crystal	symmetry	system	measured	functional	remark	result
CaCd2P2	P-3m1	+1.6% uniaxial strain along [11-20]	unstrained CaCd2P2 (P-3m1): band gap 1.58 eV (powder, photoluminescence)	WC	-	theoretical band gap 0.77 eV
ordered NiSi₀.₇₅Ge₀.₂₅	Pm	uniaxial [100] strain of +3%	-	PBEsol	-	strain energy 5.101 meV/atom; uniaxial stress (tension positive) 3.062 GPa
β-La	-	-	C11 34.5 GPa (fcc, single crystal, 298 K, metastable fcc phase), C12 20.4 GPa (fcc, single crystal, 298 K, metastable fcc phase); La (P63/mmc): shear modulus 15.2 GPa (polycrystal, 298 K); La (dhcp, P63/mmc): Young's modulus 38 GPa	optB88-vdW	-	DOS within ~0.2 eV of EF 1.778 states/eV per atom; mean Fermi velocity ⟨vF⟩ 4.402 10⁵ m/s; G_VRH 15.27 GPa; aggregate Young's modulus Y (VRH) 38.99 GPa; elastic tensor component C11 40.57 GPa; elastic tensor component C12 23.28 GPa
Pb₂Ge₂Se₃Te₃	Cm	uniaxial [010] strain of +1.5%	-	LDA	-	cell volume per atom 26.4 Å³/atom
TiWCN	R3m	-	-	SCAN	doubtful: it includes the strain energy of another functional's geometry	enthalpy of formation -0.74 eV/atom
Al₂YLaO₆	P4/mmm	-	-	r²SCAN	-	CBM effective mass 0.51 m₀
PbSe	-	2D sheet, ε_biax = +4.8% in plane	-	optB88-vdW	-	strain energy 41.32 meV/atom; average in-plane stress (tensile positive) 2.408 N/m
Nb2Mo5	Fmmm	+1% uniaxial strain along [100]	-	PBEsol	-	DOS within ~0.2 eV of EF 0.533 states/eV per atom; strain energy 1.564 meV/atom; uniaxial stress (tension positive) 3.460 GPa
ordered Si₀.₁₂₅Ge₀.₈₇₅	Cm	at p = 1 GPa	-	r²SCAN	-	cell volume per atom 22.1 Å³/atom
argutite (GeO₂)	-	[110]–[001] shear strain: +2.25%	-	PBEsol	-	average nearest-neighbor distance 1.877 Å; shortest bond length from Ge to its first coordination sphere 1.869 Å; maximum first-shell Ge–neighbour separation r_max 1.918 Å
SiTeI2	C2/m	-	-	PBE	doubtful: it includes the strain energy of another functional's geometry	enthalpy of formation 0.03 eV/atom
Ni2GeSi	P21/m	-	-	PBEsol	-	DOS within ~0.2 eV of EF 0.314 states/eV per atom
ordered PbS₀.₅Se₀.₅	-	2D sheet, ε_biax = +0.5% in plane	-	PBEsol	-	E_vac − E_VBM 4.35 eV
Ti₂SrBaO₆	P4mm	under biaxial strain of +0.8% in the (001) plane	Ti2SrBaO6 (alloy, Pm-3m): smallest direct gap 3.96 eV (film, optical transmittance)	PBE0+D3(BJ)-ATM	-	theoretical min. direct gap 4.067 eV
WK₂O₄	C2/m	at p = 3 GPa	-	PBEsol	-	CBM effective mass 0.57 m₀
NiPtFeMn	Pmmm	+2.4% equibiaxial strain in (001), other strain components zero	-	PET-OMat-S (machine-learned potential)	-	strain energy 8.192 meV/atom; average in-plane normal stress (+ tensile, − compressive) -2.210 GPa
Ni₇PtCo₂Fe₂	Pmm2	under biaxial strain of +3% in the (001) plane	-	EAM (force field)	-	strain energy 6.097 meV/atom; average in-plane normal stress (+ tensile, − compressive) 2.304 GPa
TiSnPb₂O₆	I4/m	under biaxial strain of +2% in the (100) plane	-	LDA	-	theoretical min. direct gap 1.882 eV
NbHf₄	P-3m1	-	-	PET-OMat-S (machine-learned potential)	-	lowest zone-center optical phonon frequency (negative if imaginary) -72.94 1/cm
AlFe₂Mo	Fm-3m	-	-	MACE-MPA-0 (machine-learned potential)	not the ground state	compression modulus 212 GPa
TiZrBa₂O₆	P4/mmm	-	-	PBE	-	cell volume per atom 14.1 Å³/atom
anti-CdCl2-type Cs₂O	-	under biaxial strain of -1.2% in the (0001) plane	-	PBE	doubtful	hole effective mass (harmonic mean over directions) 2.564 m₀
Ni₂CoFe	Pmm2	-	-	PBEsol	-	DOS within ~0.4 eV of EF 0.841 states/eV per atom; degree of spin polarisation around EF -47.28 %; maximum atom-resolved spin moment 2.739 μB
ordered SnSe₀.₅Te₀.₅	R-3m	cell parameters taken from Ge₂SeTe	-	PBEsol	-	average nearest-neighbor distance 2.829 Å; mean Sn-site bond distance (CN = 6) 2.865 Å
GaSe	P6₃/mmc	under biaxial strain of +2% in the (11-20) plane	-	LDA	-	DOS within ~0.2 eV of EF 0.281 states/eV per atom; strain energy 6.970 meV/atom; average in-plane normal stress (+ tensile, − compressive) 3.004 GPa
MoNb₃S₈	P-6m2	-	-	LDA	-	magnetization M 0.00 μ_B/atom
Heusler AlRu₂Ti	-	-	-	RPBE	-	elastic tensor component C44 93.27 GPa; polycrystalline Poisson's ratio ν (Hill average) 0.297; polycrystalline longitudinal sound velocity 6.313 km/s; transverse elastic wave velocity in the polycrystal 3.391 km/s; θD from the mean sound velocity 463.5 K
TaCr5N6	P-6m2	at 6 GPa	-	PBE	-	cell parameter a 2.728 Å; c-axis lattice parameter 15.78 Å; density 8.569 g/cm^3; average nearest-neighbor distance 2.038 Å; shortest bond length from Cr to its first coordination sphere 2.024 Å; maximum first-shell Cr–neighbour separation r_max 2.034 Å
MgZnO2	Pmc21	+1.6% uniaxial strain along [100]	-	rigid-ion Morse (force field)	without LO-TO splitting	highest-frequency Γ mode without LO–TO splitting 637 1/cm
CdS	P63mc	on the lattice of CdSe	unstrained CdS (P63mc): static permittivity 9.5 (298 K)	PBE	doubtful	static εr 13.5
TiSnBa₂O₆	P4/mmm	under biaxial strain of +1.6% in the (001) plane	-	PBE	-	strain energy 5.916 meV/atom; average in-plane normal stress (+ tensile, − compressive) 4.309 GPa
CuAu-ordered In₀.₅Ga₀.₅P	P-4m2	-	-	PBEsol	-	enthalpy of formation -0.28 eV/atom